According to PBEsol, MnFe₂Si [Fm3̄m] (uniaxial strain ∥ [111]: -2.4%) has an atomic volume of 10.4 Å³ per atom. As measured, unstrained MnFe2Si (Fm-3m) has a volume of 10.92 Å³/atom (diffraction).
According to PBEsol, CoAg [Pm3̄m] has an atomic volume of 13.6 Å³ per atom.